r2SCAN+rVV10 predicts that CsBiTe2 [R-3m] has a density ρ of 6.14 g/cm3, a formation energy ΔE$_{cp}$ relative to the most competing phases of -25 meV atom⁻¹ and a cohesive energy of 2.83 eV atom⁻¹. RPBE predicts that orthorhombic WMo (010) [Cmmm, #65] has a RPBE molecular adsorption energy of N$_{2}$ of -0.88 eV. r2SCAN meta-GGA gives BaSn3 [P63/mmc] an average volume per atom of 32 Å3/atom. When it is measured, the volume is 30.93 Å³/atom (120 K, diffraction). HSE06 (on a learned potential's structures, which DFT didn't relax again where its forces were small, with any size correction from that potential's own relaxations, and in HSE06's lattice) predicts that monoclinic hexavanadium tridecaoxide [C2/m, #12] (remark: here with no correction for the supercell's size) has an O vacancy migration barrier along the lowest-energy path (HSE06) of 0.86 eV. r2SCAN meta-GGA gives La in dilute solid solution in orthorhombic ScHf$_{3}$N [Pmn2$_{1}$, #31] a dissolution energy of lanthanum of 1.41 eV, an E$_{sol}$(La) at the solubility limit of 1.41 eV and a La solute misfit volume ΔV of 8.8 Å^3. r2SCAN+rVV10 predicts that monoclinic Ho$_{3}$SnSe$_{2}$ [C2/m, #12] (treated as non-magnetic) has a formation energy of -1.7 eV atom⁻¹. r2SCAN meta-GGA gives MgBeSn2As4 [I-4] an average volume per atom of 25 Å3/atom. r2SCAN meta-GGA predicts that luzonite Ga3AlAs4 [P-43m] has an average volume per atom of 23 Å3/atom.